Simulation summary

[r2SCAN0] rutile (titanium dioxide): calculated band gap = 4.4 eV [expt.: band gap 3.05 eV (rutile)]
[PBEsol] stibiocolumbite (SbNbO4), -0.5% biaxial strain in the (001) plane: energy relative to the unstrained cell = 0.370 meV/atom, mean in-plane stress, positive in tension = -0.804 GPa
[PBE+D3(BJ)] InGaS2 [P63mc], on the lattice of InGaSe2: calculated band gap = 0.5 eV
[MACE-MPA-0 (machine-learned potential)] cubic MnPtAgSn [F-43m, cubic] (remark: without LO-TO splitting): highest zone-center phonon frequency = 152 cm⁻¹
[MACE-MPA-0 (machine-learned potential)] orthorhombic tantala [Pmmn, orthorhombic] (remark: doubtful): volume = 14 Å³ per atom [expt.: Ta2O5 (Pmmm): volume 12.73 Å³/atom (diffraction)]
[PBEsol] cubic SrMgHfTiO6 [F-43m, cubic], at 8 GPa: volume = 12 Å³ per atom
[PET-MAD-S 1.6 (machine-learned potential)] rhombohedral ScHfH4 [R-3m, rhombohedral]: lowest optical phonon at the zone centre (negative if imaginary) = 171.9 cm⁻¹
[PBEsol] trigonal silver aluminium sulfide [P3m1, trigonal], -1% uniaxial strain along [1-100]: static dielectric constant = 20
[PBE] ScNbO4 [Cmmm], +6.75% shear strain between [001] and [100]: mean electron effective mass = 0.89 electron masses
[r2SCAN] Ba2TiRuO6 [Fm-3m]: density = 6.758 g/cm³, mean distance to the nearest neighbour = 2.155 Å, lattice constant a = 7.993 Å, mean distance from the Ba site to its 12 nearest neighbours = 2.826 Å
[PBEsol] cubic palladium diselenide [Pa-3, cubic]: density of states within about 0.4 eV of the Fermi level = 0.558 states/eV per atom
[PBEsol] rhombohedral Ni3Cu3Al2 [R3m, rhombohedral], at 3 GPa: volume = 11 Å³ per atom
[LDA] cubic lanthanum ditelluride [Pa-3, cubic] (remark: doubtful): density of states within about 0.4 eV of the Fermi level = 0.847 states/eV per atom
[PBE] tetragonal chromium tantalate [I4_1md, tetragonal]: largest spin moment on one atom = 2.983 μB
[PBE] cubic RuFeNiAl [F-43m, cubic]: volume = 13 Å³ per atom
[PBE] SrRuO3 [Cmcm]: density of states within about 0.2 eV of the Fermi level = 0.559 states/eV per atom
[PET-OMAD-S (machine-learned potential)] hexagonal NbW2CN2 [P-6m2, hexagonal], +2.4% uniaxial strain along [0001]: volume = 10 Å³ per atom
[LDA] rhombohedral antimony(III) telluride [R-3m, rhombohedral], -3% biaxial strain in the (0001) plane (remark: without LO-TO splitting): highest zone-center phonon frequency = 176 cm⁻¹ [expt.: unstrained Sb2Te3 (rhombohedral, R-3m): highest zone-centre phonon 165 cm⁻¹ (Raman spectroscopy)]
[Stillinger-Weber (force field)] Zn5S4Se [I-4m2]: volume = 20 Å³ per atom
[PET-MAD-S 1.6 (machine-learned potential)] MoO3, sheet, +1% biaxial strain in its plane: energy relative to the unstrained cell = 1.614 meV/atom, mean in-plane stress, positive in tension = 1.392 N/m
[SCAN] rhombohedral AgAuCd2Sb2 [R3m, rhombohedral]: density of states within about 0.2 eV of the Fermi level = 0.270 states/eV per atom
[PET-OMat-S+D3(BJ) (machine-learned potential)] monoclinic SnSSe [Cm, monoclinic], +1% biaxial strain in the (001) plane: energy relative to the unstrained cell = 1.082 meV/atom, mean in-plane stress, positive in tension = 0.682 GPa
[LDA] tetragonal Cr3NaN [P-4m2, tetragonal]: density of states within about 0.4 eV of the Fermi level = 0.779 states/eV per atom, largest spin moment on one atom = 2.964 μB
[HSE06@PBE] orthorhombic Li2Sn2O5 [Ccc2, orthorhombic], +1% uniaxial strain along [010]: calculated smallest direct gap = 3.557 eV
[PBE] tetragonal zirconium dioxide [P4_2/nmc, tetragonal]: shear modulus (Hill average) = 50.73 GPa, Young's modulus (Hill average) = 138.1 GPa, elastic constant C11 = 337.6 GPa, elastic constant C12 = 210.2 GPa, elastic constant C13 = 52.88 GPa [expt.: Young's modulus 200 GPa (TZP ceramic); ZrO2 (monoclinic, P21/c): shear modulus 96.3 GPa (polycrystal, 298 K)]
[GFN1-xTB (tight binding)] rhombohedral ordered AlP0.8As0.2 [R3m, rhombohedral]: bulk modulus = 69 GPa
[LDA] Al4AsPSb2 [P1] (remark: doubtful): hole mass (harmonic mean over directions) = 0.363 m_e
[PBE] tetragonal magnesium antimonate [P-42_1m, tetragonal] (remark: without LO-TO splitting): highest zone-center phonon frequency = 771 cm⁻¹
[r2SCAN] LaRhGe3 [I4mm]: lattice constant a = 4.437 Å, lattice constant c = 10.08 Å, density = 7.698 g/cm³, mean distance to the nearest neighbour = 2.590 Å, shortest distance from La to its first shell of neighbours = 3.237 Å, longest distance from La to its first shell of neighbours = 3.526 Å [expt.: a = 4.423 Å (single crystal, 300 K, single-crystal X-ray diffraction)]
[r2SCAN] TaNbW2O8 [Cmm2]: calculated band gap = 0.0 eV
[PET-OMat-S (machine-learned potential)] rhombohedral Li4AgCuBi2 [R3m, rhombohedral]: formation energy = -0.3 eV per atom
[PBEsol+D3(BJ)] cuprite (copper(I) oxide), +2.4% biaxial strain in the (001) plane: mean electron effective mass = 0.90 electron masses [expt.: unstrained Cu2O (cuprite, Pn-3m): electron mass 0.99 m_e (polaron mass, before polaron correction)]